PBE+U gives B2CoMg2O6 (space group Pnnm) a lattice parameter a of 4.540 Å, a length of lattice vector b of 5.484 Å and a cell length c of 8.490 Å. DFT (r2SCAN) gives γ-N4Sn3 (pressure: 6 GPa) a lattice parameter a of 8.957 Å, a density of 7.620 g/cm^3, an avg. NN distance rNN of 2.100 Å, a shortest N–neighbor distance in the first coordination shell of 2.074 Å, a longest N–neighbour distance in the first coordination sphere of 2.164 Å and a relative volume variation of -2.935 %. Experimentally, N4Sn3 (γ, spinel, Fd-3m) at ambient pressure has a = 9.037 Å and a density of 7.42 g/cm³. PBE+D3(BJ) gives Ga2Se3TeTl2 (space group P3m1) a lattice parameter a of 4.023 Å, a cell length c of 16.34 Å, a density of 6.618 g/cm^3, an avg. NN distance rNN of 2.644 Å, a shortest Tl–neighbor distance in the first coordination shell of 2.713 Å and a longest Tl–neighbour distance in the first coordination sphere of 2.858 Å. DFT-PBE predicts that O8Ti3Zr (space group C222) (under uniaxial strain of +1% in the [010] direction) has a lattice parameter a of 5.432 Å, a length of lattice vector b of 10.13 Å, a cell length c of 5.439 Å, a density of 4.027 g/cm^3, an avg. NN distance rNN of 1.954 Å and a shortest Ti–neighbor distance in the first coordination shell of 1.924 Å. DFT (r2SCAN) predicts that MgS3Zn2 (space group Cm) (chemically ordered, Imm2) has a lattice parameter a of 6.711 Å, a length of lattice vector b of 11.62 Å, a cell length c of 3.866 Å, a density of 3.388 g/cm^3 and an avg. NN distance rNN of 2.350 Å. DFT-PBEsol gives Mg14CuMnO16 (space group P4/mmm) a lattice parameter a of 8.464 Å, a cell length c of 4.197 Å, a density of 3.947 g/cm^3, an avg. NN distance rNN of 2.083 Å, a shortest Mn–neighbor distance in the first coordination shell of 2.099 Å and a longest Mn–neighbour distance in the first coordination sphere of 2.102 Å. DFT-PBEsol predicts that LaNbO4 (space group I41/a) (-1.5% biaxial strain in the (001) plane) has a lattice parameter a of 5.292 Å, a cell length c of 11.67 Å, a density of 6.011 g/cm^3, an avg. NN distance rNN of 1.960 Å, a shortest La–neighbor distance in the first coordination shell of 2.448 Å and a longest La–neighbour distance in the first coordination sphere of 2.494 Å. Experimentally, unstrained LaNbO4 (monoclinic, C2/c) has a density of 5.906 g/cm³ (powder, X-ray density, XRD unit cell). DFT-PBE predicts that MnO2Zn (space group Pmc21) has a lattice parameter a of 3.336 Å, a length of lattice vector b of 5.789 Å, a cell length c of 5.392 Å, a density of 4.857 g/cm^3, an avg. NN distance rNN of 2.021 Å and a shortest O–neighbor distance in the first coordination shell of 2.006 Å. DFT-PBE gives MoN3W2 (space group P-6m2) a lattice parameter a of 2.874 Å, a cell length c of 8.682 Å, a density of 13.52 g/cm^3 and an avg. NN distance rNN of 2.177 Å. DFT-PBE gives NaYbSe2 (space group R-3m) a lattice parameter a of 4.079 Å, a cell length c of 20.98 Å, a density of 5.833 g/cm^3 and an avg. NN distance rNN of 2.886 Å. As measured, it has a = 4.054, c = 20.746 Å (phase I, rhombohedral, hexagonal axes, powder, synchrotron XRD). PBE+D3(BJ) predicts that HfSe6TaV (space group P3m1) (under biaxial strain of -1.5% in the (0001) plane) has a lattice parameter a of 3.464 Å, a cell length c of 18.12 Å, a density of 7.801 g/cm^3, an avg. NN distance rNN of 2.577 Å, a shortest Se–neighbor distance in the first coordination shell of 2.504 Å and a longest Se–neighbour distance in the first coordination sphere of 2.629 Å. DFT-PBEsol gives AsB2In2P3 (space group Pmm2) (under biaxial strain of -1.5% in the (100) plane) a lattice parameter a of 3.607 Å, a length of lattice vector b of 7.150 Å, a cell length c of 5.515 Å, a density of 4.893 g/cm^3, an avg. NN distance rNN of 2.156 Å and a shortest In–neighbor distance in the first coordination shell of 2.456 Å. DFT-PBEsol gives pseudobrookite Fe2O5Ti (under biaxial strain of +1.5% in the (100) plane) a lattice parameter a of 3.657 Å, a length of lattice vector b of 10.02 Å, a cell length c of 9.974 Å, a density of 4.356 g/cm^3, an avg. NN distance rNN of 1.913 Å and a shortest Ti–neighbor distance in the first coordination shell of 1.885 Å. In experiments on Fe2O5Ti (Cmcm), a = 3.73, b = 9.796, c = 9.98 Å (diffraction, on the paper's own axes). In experiments on unstrained Fe2O5Ti (pseudobrookite, Cmcm), the density is 4.39 g/cm³ (calculated from unit cell, X-ray). DFT-PBEsol gives N6Nb4VZr (space group P3m1) (pressure: 12 GPa) a lattice parameter a of 3.052 Å, a cell length c of 14.88 Å, a density of 8.272 g/cm^3, an avg. NN distance rNN of 2.139 Å, a shortest Nb–neighbor distance in the first coordination shell of 2.156 Å and a longest Nb–neighbour distance in the first coordination sphere of 2.175 Å. rev-vdW-DF2 gives cotunnite-type Cl2Sn (under biaxial strain of +3% in the (100) plane) a lattice parameter a of 7.521 Å, a length of lattice vector b of 4.514 Å, a cell length c of 9.463 Å, a density of 3.920 g/cm^3, an avg. NN distance rNN of 2.734 Å and a shortest Sn–neighbor distance in the first coordination shell of 2.688 Å. Experiment gives Cl2Sn (Pnma) a = 7.793, b = 4.43, c = 9.207 Å (diffraction, on the paper's own axes). Experiment gives unstrained Cl2Sn (Pnma) a density of 3.951 g/cm³. DFT-PBEsol predicts that a two-dimensional structure of ClFeO (remark: not the ground state) has a lattice parameter a of 3.225 Å, a length of lattice vector b of 3.714 Å, an avg. NN distance rNN of 2.035 Å and a distance between the outermost atomic planes of 5.098 Å. DFT-PBE gives BaO6SrTi2 (space group Pm) (under biaxial strain of -1.2% in the (001) plane) a lattice parameter a of 3.992 Å, a length of lattice vector b of 3.912 Å, a cell length c of 8.243 Å, a density of 5.375 g/cm^3, an avg. NN distance rNN of 2.052 Å and a shortest Ba–neighbor distance in the first coordination shell of 2.782 Å. DFT (r2SCAN) gives In3Ga2Sb5 (space group Cm) (-1.2% uniaxial strain along [100]) a lattice parameter a of 14.78 Å, a length of lattice vector b of 4.523 Å, a cell length c of 11.06 Å, a density of 5.606 g/cm^3, an avg. NN distance rNN of 2.722 Å and a shortest Ga–neighbor distance in the first coordination shell of 2.657 Å. DFT-PBEsol gives HfSn3O8 (space group C2/m) (+1.6% biaxial strain in the (001) plane) a lattice parameter a of 9.718 Å, a length of lattice vector b of 6.534 Å, a cell length c of 4.686 Å, a density of 7.396 g/cm^3, an avg. NN distance rNN of 2.068 Å and a shortest Hf–neighbor distance in the first coordination shell of 2.079 Å. DFT-PBE gives CuInSe2 (space group Pmn21) (-1% biaxial strain in the (010) plane) a lattice parameter a of 4.150 Å, a length of lattice vector b of 8.439 Å, a cell length c of 5.784 Å, a density of 5.514 g/cm^3, an avg. NN distance rNN of 2.478 Å and a shortest Se–neighbor distance in the first coordination shell of 2.413 Å. Experimentally, unstrained CuInSe2 (I-42d) has a density of 5.75 g/cm³. DFT-PBEsol gives half-Heusler MnPtSn (pressure: 3 GPa) a lattice parameter a of 6.069 Å, a density of 10.96 g/cm^3, an avg. NN distance rNN of 2.628 Å, a shortest Pt–neighbor distance in the first coordination shell of 2.628 Å, a longest Pt–neighbour distance in the first coordination sphere of 2.628 Å and a relative volume variation of -2.414 %. In the lab, MnPtSn (F-43m) at ambient pressure shows a = 6.264 Å (polycrystal). DFT (r2SCAN) gives La2LuAlO6 (space group C2/m) (+1.6% uniaxial strain along [001]) a lattice parameter a of 9.739 Å, a length of lattice vector b of 5.588 Å, a cell length c of 5.764 Å, a density of 7.450 g/cm^3, an avg. NN distance rNN of 2.049 Å and a shortest O–neighbor distance in the first coordination shell of 1.920 Å. DFT-PBE predicts that GePdPtSi (space group P21/m) (under biaxial strain of -0.5% in the (001) plane) has a lattice parameter a of 5.714 Å, a length of lattice vector b of 3.595 Å, a cell length c of 6.209 Å, a density of 10.47 g/cm^3, an avg. NN distance rNN of 2.466 Å and a shortest Ge–neighbor distance in the first coordination shell of 2.547 Å. rev-vdW-DF2 gives BiFeO3 (space group P4mm) (remark: not the ground state) a lattice parameter a of 3.727 Å, a cell length c of 4.811 Å, a density of 7.774 g/cm^3 and an avg. NN distance rNN of 1.993 Å. Experiment gives BiFeO3 (R3c) a density of 8.4 g/cm³. DFT-PBEsol gives GeN8Si2Sn3 (space group Pm) (under biaxial strain of +1.2% in the (001) plane) a lattice parameter a of 8.332 Å, a length of lattice vector b of 3.214 Å, a cell length c of 8.232 Å, a density of 5.194 g/cm^3, an avg. NN distance rNN of 1.849 Å and a shortest Sn–neighbor distance in the first coordination shell of 1.994 Å. DFT-PBE predicts that Al2BaO6Zr (space group R32) (pressure: 4 GPa) has a lattice parameter a of 5.364 Å, a cell length c of 13.18 Å, a density of 5.742 g/cm^3, an avg. NN distance rNN of 2.002 Å, a shortest Zr–neighbor distance in the first coordination shell of 2.073 Å and a longest Zr–neighbour distance in the first coordination sphere of 2.073 Å. DFT-PBEsol gives BeCOSi (space group I212121) a lattice parameter a of 4.242 Å, a length of lattice vector b of 4.293 Å, a cell length c of 7.996 Å, a density of 2.970 g/cm^3 and an avg. NN distance rNN of 1.768 Å. DFT-PBEsol predicts that Ge3SnTe4 (space group Cm) has a lattice parameter a of 7.442 Å, a length of lattice vector b of 4.220 Å, a cell length c of 14.12 Å, a density of 6.455 g/cm^3, an avg. NN distance rNN of 2.862 Å and a β (conventional cell) of 100.8 deg. DFT-PBEsol gives As2In3Sb (space group Cm) a lattice parameter a of 22.92 Å, a length of lattice vector b of 4.416 Å, a cell length c of 7.624 Å, a density of 5.620 g/cm^3 and an avg. NN distance rNN of 2.665 Å. DFT (r2SCAN) predicts that Pb2ZrTiO6 (space group P4/mmm) (started as P4/mmm) has a lattice parameter a of 5.705 Å, a cell length c of 4.076 Å, a density of 8.129 g/cm^3, an avg. NN distance rNN of 2.156 Å and a minimum distance from Pb to any other atom of 2.853 Å. DFT-PBE gives MgO8Zn7 (space group Pm) (under biaxial strain of +1.6% in the (010) plane) a lattice parameter a of 7.890 Å, a length of lattice vector b of 3.240 Å, a cell length c of 7.890 Å, a density of 5.035 g/cm^3, an avg. NN distance rNN of 2.009 Å and a shortest O–neighbor distance in the first coordination shell of 1.987 Å. DFT-PBE gives CrN3TiZr (space group Imm2) (under biaxial strain of +1% in the (001) plane) a lattice parameter a of 3.104 Å, a length of lattice vector b of 4.440 Å, a cell length c of 9.095 Å, a density of 6.176 g/cm^3, an avg. NN distance rNN of 2.119 Å and a shortest Cr–neighbor distance in the first coordination shell of 2.082 Å.